Calculated properties

With PET-OMat-S+D3(BJ) (machine-learned potential), we obtain for ordered AlTe0.5Se0.25S0.25 (P3m1) ((0001) plane strained biaxially by +1.6%) a volume of 27.1 Å³/atom. With PBE+D3(BJ), we obtain for ordered GaSe0.75S0.25 (R3m) ((0001) plane strained biaxially by +1.6%) a volume of 24.1 Å³/atom. With Stillinger-Weber (force field), we obtain for ordered Cd0.5Hg0.5Se0.25Te0.75 (Pmm2) a volume of 32.3 Å³/atom. Calculations on perovskite strontium molybdenum trioxide (Pm-3m) (at 2 GPa) with DFT-LDA yield a volume of 12.0 Å³/atom. Calculations on indium orthoniobate (C2/m) with MACE-MPA-0 (machine-learned potential) yield a volume of 14.9 Å³/atom. Measurements on InNbO4 (P2/c) find a volume of 11.96 Å³/atom (diffraction). With SevenNet-l3i5 (machine-learned potential), we obtain for L12 Ni3Fe (Pm-3m) ((001) plane strained biaxially by +1%) a volume of 11.2 Å³/atom. When unstrained Ni3Fe (Pm-3m) is measured, the volume is 11.14 Å³/atom (diffraction). Calculations on Zn2ZrSiO6 (R3) with MACE-MPA-0 (machine-learned potential) yield a volume of 10.5 Å³/atom. Calculations on rock-salt GeC (Fm-3m) with rSCAN yield a volume of 10.1 Å³/atom.